Computed values

monoclinic Sn₃GeS₈ in P2/m
functional: PET-OMAD-S+D3(BJ) (machine-learned potential)
volume: 20.3 Å³ per atom

Pb3Se2Te in P21/m
functional: PET-MAD-S 1.6 (machine-learned potential)
volume: 31.4 Å³ per atom

rock-salt BaTe in Fm-3m
functional: DFT-PBEsol
volume: 41.9 Å³ per atom
measured: volume = 42.62 Å³/atom (diffraction)

corundum (Al₂O₃)
functional: DFT-PBE
volume: 8.7 Å³ per atom
measured: volume = 8.53 Å³/atom (diffraction)

TiTaC2 in P2/m
functional: PET-OMAD-S (machine-learned potential)
volume: 10.4 Å³ per atom

Ca3MgTe8 in R-3
functional: DFT-r2SCAN
volume: 34.4 Å³ per atom

monoclinic SeO₃ in C2/m
functional: PET-OMAD-S+D3(BJ) (machine-learned potential)
volume: 11.8 Å³ per atom
measured: SeO3 (P-421c): volume = 15.32 Å³/atom (diffraction)

tetragonal Al₂AsP in P-4m2
functional: DFT-r2SCAN
volume: 21.6 Å³ per atom

tetragonal Ca₂SnPBr₃ in P4/mmm
functional: MACE-MPA-0 (machine-learned potential)
volume: 30.2 Å³ per atom

hcp Tc
functional: DFT-PBE
volume: 14.4 Å³ per atom
measured: volume = 14.30 Å³/atom (diffraction)

tetragonal InGaSe₂ (indium gallium selenide) in P4/mmm
functional: PET-MAD-S 1.6 (machine-learned potential)
volume: 23.0 Å³ per atom

tetragonal CsMn₂P₂ (cesium manganese phosphide) in I4/mmm
functional: DFT-PBE
volume: 21.6 Å³ per atom
measured: volume = 23.87 Å³/atom (diffraction)